With GGA-PBE, we obtain for calcium europium gadolinium oxide (CaEuGd$_2$O$_5$) (Cmcm, #63) a crystal density of 7.08 g/cm3, an energy relative to competing phases of 43 meV/atom, a cohesive energy E$_c$ of 6.14 eV atom⁻¹ and an electronic density of states at the Fermi level N(E$_F$) of 0.13 per eV per atom. As measured, LaTiO3 (phase not stated) has a saturation moment per atom of 0.0014 μB (4.2 K, weak ferromagnet). Calculations on orthorhombic LaTiO$_3$ with GGA-PBE yield a net spin moment of 0.00 μB/atom. With r²SCAN, we obtain for strontium osmium silicide (Sr$_2$Os$_3$Si$_3$) (P4/nmm, #129) a V/N of 20.8 Å^3/atom. Calculations on barium iron tungsten oxide (Ba$_3$Fe$_4$WO$_{12}$) (P312, #149) with r2SCAN+U yield a computed minimum direct energy gap of 3.52 eV. In the lab, Hf2Ni (I4/mcm) shows a volume of 17.95 Å³/atom (diffraction). Calculations on intermetallic Hf$_2$Ni (I4/mcm, #140) with r²SCAN yield a V/N of 17.7 Å^3/atom. With r²SCAN, we obtain for magnesium manganese nickel germanide (MgMn$_2$Ni$_2$Ge$_2$) (P$\bar{4}$m2, #115) a crystal density of 6.59 g/cm3, an energy relative to competing phases of 102 meV/atom, a cohesive energy E$_c$ of 3.83 eV atom⁻¹ and an electronic density of states at the Fermi level N(E$_F$) of 0.24 per eV per atom. Calculations on intermetallic LiBa$_2$AlSn$_2$ (P$\bar{4}$m2, #115) with GGA-PBE yield a V/N of 31.4 Å^3/atom. As measured, CrO2 (rutile, P42/mnm) has a saturation magnetisation of 0.647 T (293 K). With r²SCAN, we obtain for chromium oxide (CrO$_2$) (C2/m, #12) a maximum local moment m$_{max}$ of 1.87 μB, a magnetization of 0.80 T, a magnitude of the spin polarization at the Fermi level of 100 % and an energy of the lowest non-ferromagnetic order relative to the ferromagnetic state of 20 meV per magnetic atom. Calculations on intermetallic Fe$_3$Co$_2$Ga (P4mm, #99) with r²SCAN yield a net spin moment of 1.84 μB/atom. As measured, Rb2O (Fm-3m) has a cohesive energy of 177.8 kcal/mol, or 2.57 eV per atom (atomization energy per formula unit). As measured, Rb2O (cubic, Fm-3m) has a density of 4 g/cm³ (298 K). With r2SCAN+rVV10, we obtain for rubidium oxide (Rb$_2$O) (Pnma, #62) a crystal density of 4.51 g/cm3, an energy relative to competing phases of 7 meV/atom and a cohesive energy E$_c$ of 2.62 eV atom⁻¹. With r²SCAN, we obtain for potassium cobalt sulfide (KCoS$_2$) (I$\bar{4}$m2, #119) a V/N of 21.7 Å^3/atom. Calculations on barium cobalt sulfide (BaCoS$_2$) (Cmcm, #63) with HSE yield a net spin moment of 0.00 μB/atom. With r²SCAN, we obtain for gadolinium ruthenium aluminum germanide (GdRuAl$_4$Ge$_2$) (R$\bar{3}$m, #166) a V/N of 19.2 Å^3/atom. With r2SCAN+rVV10, we obtain for Nb$_3$Se$_2$I$_4$ (Cc, #9) a largest altermagnetic band splitting of 0.17 eV, a mean altermagnetic spin-splitting energy ⟨ΔE⟩ of 0.049 eV and a stabilization energy of the best altermagnetic state over the best non-altermagnetic state of 0.8 meV per magnetic atom. With r²SCAN, we obtain for lutetium tungsten boride (LuW$_5$B$_4$) (Pmmm, #47) an enthalpy of formation of -0.39 eV atom⁻¹. With GGA-PBEsol, we obtain for sodium nickel aluminum oxide (NaNi$_2$AlO$_6$) (C2/m, #12) a computed band gap of 1.44 eV. With r²SCAN, we obtain for sodium lithium gold sulfide (Na$_2$Li$_3$AuS$_3$) (C2/m, #12) a V/N of 18.9 Å^3/atom. With r²SCAN, we obtain for barium manganese oxide (Ba$_8$Mn$_2$O$_9$) (P$\bar{3}$m1, #164) an enthalpy of formation of -2.47 eV atom⁻¹. Calculations on Mn$_3$Cu$_3$GeAs$_2$ (Pmmn, #59) with r²SCAN yield a net spin moment of 0.00 μB/atom. With r2SCAN+U, we obtain for barium nickel fluoride (Ba$_2$NiF$_6$) (I4/mmm, #139) a crystal density of 5.54 g/cm3. With r²SCAN, we obtain for zirconium tantalum cobalt hydride (ZrTaCo$_2$H$_6$) (Amm2, #38) a FM stabilisation energy with both spin configurations on a common structure of -27.4 meV per magnetic atom, a shift in FM stabilisation energy relative to antiparallel order for each 1% of volume expansion of -1.33 meV per magnetic atom, a ratio of local moment magnitudes in the ferromagnetic state to those in the antiferromagnetic state of 0.94 and a relative volume excess of the ferromagnetic state over the antiparallel spin state of -0.32 %. With r2SCAN+rVV10, we obtain for ZnCo2F6 (Immm) a G-modulus of 41 GPa and an elastic modulus (E) of 114 GPa. Calculations on cesium silver selenide (CsAg$_3$Se$_2$) (P$\bar{3}$m1, #164) with GGA-PBE yield a computed minimum direct energy gap of 2.26 eV. With r2SCAN+U+rVV10, we obtain for cesium molybdenum bromide (Cs$_3$Mo$_2$Br$_9$) (R3m, #160) a net spin moment of 0.00 μB/atom.